{"compound": "BaSrNb4O12", "space_group": "P2/m", "method": "GGA-PBEsol", "formation energy [eV/atom]": -2.94}
{"compound": "SnTe₅", "space_group": "#10", "system": "(100) face, 21.9 Å thin film", "method": "optPBE-vdW", "density of states within about 0.2 eV of the Fermi level [states/eV per atom]": 0.674}
{"compound": "Ga₆P₅As", "space_group": "#3", "system": "As_{P}⁰ defect (site 2 of 3), 24-site supercell, all Δμ = 0 relative to the elemental phases", "method": "HSE", "remark": "doubtful: it includes the strain energy of another functional's geometry", "formation energy [eV]": 0.15}
{"compound": "Ba₆Au₃SbAs₂", "space_group": "#71", "method": "PBE0-1/3", "theoretical band gap [eV]": 1.81}
{"compound": "ordered Sc₀.₂₅Ga₀.₂₅Al₀.₅N", "space_group": "#6", "method": "GGA-PBEsol", "bulk modulus [GPa]": 179}
{"compound": "AgInGeO₄", "space_group": "#82", "system": "Ag_{Ge}⁰ defect, 28-site supercell, all Δμ = 0 relative to the elemental phases", "method": "GGA-PBEsol", "formation energy [eV]": 6.92}
{"compound": "Ti₆RhNi₅", "space_group": "#12", "method": "GGA-PBEsol", "lattice constant a [Å]": 13.37, "lattice constant b [Å]": 5.560, "lattice constant c [Å]": 4.488, "density [g/cm³]": 7.146, "mean distance to the nearest neighbour [Å]": 2.525, "β of the conventional cell [°]": 107.7}
{"compound": "Pd4Ni", "space_group": "I4/mmm", "method": "MEAM (force field)", "bulk modulus [GPa]": 192}
{"compound": "Sr₃Co₂O₄Cl₂", "space_group": "#139", "system": "(101) face, 7.6 Å thin film", "method": "LDA", "density of states within about 0.2 eV of the Fermi level [states/eV per atom]": 0.611, "largest spin moment on one atom [μB]": 2.266}
{"compound": "ordered CaZnSi₀.₅Ge₀.₅", "space_group": "#187", "system": "v_{Ca}⁰ defect, supercell size: 24 atoms", "method": "rMS-RPBEl", "density of states within about 0.4 eV of the Fermi level [states/eV per atom]": 0.384}
{"compound": "rock-salt ZnO", "space_group": "Fm-3m", "system": "V substituting for Zn, 12.5% V", "expt.": "undoped ZnO (P63mc): band gap = 3.4 eV (0 K)", "method": "HSE", "remark": "doubtful: the cell may not be fully relaxed", "theoretical widest gap near the Fermi level [eV]": 2.199, "theoretical gap between filled and empty levels [eV]": 0.487}
{"compound": "Ta₃W₂Mo₃", "space_group": "#166", "system": "Sc_{Ta} defect, 1-in-12 replacement", "method": "vdW-DF", "remark": "doubtful: it includes the strain energy of another functional's geometry", "substitution energy [eV]": 1.05}
{"compound": "NaCdVO₄", "space_group": "#63", "system": "Cl_{O} defect (2-fold site), 1-in-16 replacement", "method": "HSE", "remark": "doubtful: differences from other cells or methods may come from unequal k-meshes, smearings or other settings", "largest spin moment on one atom [μB]": 0.732}
{"compound": "orthorhombic platinum silicide", "space_group": "#62", "expt.": "volume = 14.95 Å³/atom (diffraction)", "method": "GGA-PBEsol", "volume [Å³/atom]": 14.9}
{"compound": "TaW₄Mo₅", "space_group": "#123", "method": "PET-MAD-S 1.6 (machine-learned potential)", "formation energy [eV/atom]": -0.05}
{"compound": "Na₂Li₂HfO₄", "space_group": "#2", "method": "GGA-PBEsol", "remark": "doubtful: it relaxed to a cell whose proportions differ from the given one's by over 8%", "onset of strong absorption (10 per μm) [eV]": 4.221, "reflectance at 589 nm [%]": 9.845, "refractive index at 589 nm": 1.914, "extinction coefficient at 589 nm": 0.000, "refractive index at 193 nm": 2.287, "extinction coefficient at 193 nm": 0.829}
{"compound": "Fr₂GeAs₂", "space_group": "#15", "system": "Ge_{As}⁰ defect, 30-site supercell, all Δμ = 0 relative to the elemental phases", "method": "r²SCAN", "formation energy [eV]": 1.29}
{"compound": "Ru₂Al₃", "space_group": "#139", "system": "(110) face, 4.3 Å thin film", "method": "OFR2", "density of states within about 0.2 eV of the Fermi level [states/eV per atom]": 0.915}
{"compound": "MnAl (manganese aluminum)", "space_group": "#123", "system": "(101) face, 12.8 Å thin film", "method": "HISS", "net magnetic moment [μB/atom]": 1.80}
{"compound": "Ag₂Te₃", "space_group": "#71", "system": "(001) face, 9.9 Å thin film", "method": "HISS", "remark": "doubtful: it includes the strain energy of another functional's geometry", "surface energy [J/m2]": 0.16}
{"compound": "Sr2La2O5", "space_group": "Cmce", "system": "Ba substituting for La, 1 in 8", "method": "r²SCAN", "lattice constant a [Å]": 12.29, "lattice constant b [Å]": 6.854, "lattice constant c [Å]": 6.906, "mean distance from the doped site to its 8 nearest neighbours [Å]": 2.732, "change in volume per atom [%]": 1.333}
{"compound": "Sc₃CAs", "space_group": "#63", "system": "Asᵢ⁰ defect, 30-site supercell, all Δμ = 0 relative to the elemental phases", "method": "rMS-RPBEl", "remark": "doubtful: it includes the strain energy of another functional's geometry", "formation energy [eV]": 1.82}
{"compound": "PtPd₃Cu₃", "space_group": "#148", "method": "GGA-PBEsol", "formation energy [eV/atom]": -0.08}
{"compound": "L10 AuCu", "system": "(101) face, 19.9 Å thin film", "method": "WC", "work function [eV]": 5.14}
{"compound": "Ba2Sr2O3", "space_group": "Cmm2", "method": "r²SCAN", "remark": "doubtful: two programs disagree under PBEsol", "mean distance to the nearest neighbour [Å]": 2.469, "mean distance from Ba to its 3 nearest neighbours [Å]": 2.561}
{"compound": "La2GeS5", "space_group": "Pbam", "system": "(100) surface, 7.7 Å film", "method": "GGA-PBEsol", "theoretical band gap [eV]": 0.66}
{"compound": "ScNi₂AsO₆", "space_group": "#146", "system": "v_{Ni}⁰ defect (site 2 of 2), supercell size: 40 atoms", "method": "GGA-PBEsol", "mean outward shift of the defect site's first shell of neighbours [Å]": 0.114, "largest shift of a host atom [Å]": 0.162}
{"compound": "Ti4Co7Ge6", "space_group": "Im-3m", "system": "neutral Ge vacancy, 34-atom cell", "method": "GGA-PBEsol", "density of states within about 0.4 eV of the Fermi level [states/eV per atom]": 0.689}
{"compound": "Ca₂NF (calcium nitride fluoride)", "space_group": "#227", "method": "N12", "remark": "doubtful: it includes the strain energy of another functional's geometry", "formation energy [eV/atom]": -1.92}
{"compound": "YNi₂CuGa₄", "space_group": "#166", "method": "GGA-PBEsol", "bulk modulus [GPa]": 113}
{"compound": "TiRuFeAl", "space_group": "#216", "method": "vdW-DF-cx", "density of states within about 0.4 eV of the Fermi level [states/eV per atom]": 0.968, "spin polarisation near the Fermi level [%]": -39.62, "largest spin moment on one atom [μB]": 0.758}
{"compound": "Ba2CrO3F", "space_group": "P4/nmm", "method": "HISS", "largest spin moment on one atom [μB]": 2.520}